TiSnS4 (P2221), Sb substituting for Sn, 1 in 4
functional: HSE06
computed widest band gap in the vicinity of the Fermi level: 1.235 eV
computed energy gap between occupied and unoccupied states: 0.000 eV

GaAlAsSb (P-4m2), neutral Cu interstitial, 32-atom cell
functional: HSE06
computed widest band gap in the vicinity of the Fermi level: 0.607 eV
computed energy gap between occupied and unoccupied states: 0.000 eV

Rb2Ag2HfS4 (C222, no. 21), Sb on the Hf site, 1 in 4
functional: LDA
remark: doubtful
computed widest band gap in the vicinity of the Fermi level: 0.759 eV

GaAl2N3 (P4/nmm, no. 129), P on the N site (next to 5 Al and 1 Ga), 1 in 24
functional: PBE0
computed widest band gap in the vicinity of the Fermi level: 3.180 eV
computed energy gap between occupied and unoccupied states: 3.180 eV
measured: GaAl2N3 (alloy, P63mc): band gap 4.87 eV (film, optical transmittance and reflectance)

NaTaO3 (Cmcm)
functional: LC-ωPBE
computed widest band gap in the vicinity of the Fermi level: 9.259 eV
computed energy gap between occupied and unoccupied states: 9.259 eV
measured: NaTaO3 (perovskite, Pnma): band gap 4.0 eV (powder, diffuse reflectance)

KHBr2 (P6_3/mmc, no. 194)
functional: r²SCAN
computed widest band gap in the vicinity of the Fermi level: 5.240 eV
computed energy gap between occupied and unoccupied states: 5.240 eV

Pb4SnS5 (C2/m), Cl substituting for S (next to 5 Pb and 1 Sn), 1 in 15
functional: HSE06
computed widest band gap in the vicinity of the Fermi level: 0.619 eV
computed energy gap between occupied and unoccupied states: 0.000 eV
measured: undoped Pb0.8Sn0.2S (alloy, Pnma): band gap 1.22 eV (295 K, diffuse reflectance)

zinc-blende indium phosphide (F-43m, no. 216), Ti on the In site, 1 in 16
functional: PBEsol
computed widest band gap in the vicinity of the Fermi level: 0.950 eV
computed energy gap between occupied and unoccupied states: 0.000 eV
measured: undoped InP (zincblende, F-43m): band gap 1.34 eV (300 K)

BaRhO6I (P312, no. 149), neutral He in an interstitial position, 27-atom cell
functional: rSCAN
computed widest band gap in the vicinity of the Fermi level: 1.848 eV
computed energy gap between occupied and unoccupied states: 1.848 eV

KLaGeS4 (P2_1, no. 4), neutral Ge-on-S antisite defect (site 4 of 4), 28-atom cell
functional: LAK
computed widest band gap in the vicinity of the Fermi level: 0.920 eV
computed energy gap between occupied and unoccupied states: 0.815 eV
measured: undoped KLaGeS4 (monoclinic, P21): band gap 3.4 eV

V2FeNiSn2 (I-42d, no. 122)
functional: RS-DDH
computed widest band gap in the vicinity of the Fermi level: 0.515 eV
computed energy gap between occupied and unoccupied states: 0.515 eV

BaPtAs2O8 (C2/m, no. 12), Bi on the As site, 1 in 6
functional: PBEsol
computed widest band gap in the vicinity of the Fermi level: 0.737 eV
computed energy gap between occupied and unoccupied states: 0.737 eV

Ga3Al4P6As (R3m, no. 160)
functional: M11
computed widest band gap in the vicinity of the Fermi level: 6.153 eV
computed energy gap between occupied and unoccupied states: 6.153 eV

Zn6S3Se2Te (P3m1), neutral S vacancy (site 3 of 3), 36-atom cell
functional: B1WC
computed widest band gap in the vicinity of the Fermi level: 1.181 eV
computed energy gap between occupied and unoccupied states: 1.181 eV

Cu2GaAlSe4 (I-42m, no. 121), Br on the Se site, 1 in 16
functional: DD-r2SCANH
remark: doubtful
computed widest band gap in the vicinity of the Fermi level: 0.811 eV
cell spin magnetic moment: 0.000 μ_B
largest on-site spin moment: 0.000 μ_B
measured: undoped CuAl0.5Ga0.5Se2 (alloy): band gap 2.21 eV (single crystal, 10 K, from A exciton series, wavelength-modulated reflectivity)

La3GaO6 (Cmc2_1, no. 36)
functional: r²SCAN
computed widest band gap in the vicinity of the Fermi level: 4.448 eV
computed energy gap between occupied and unoccupied states: 4.448 eV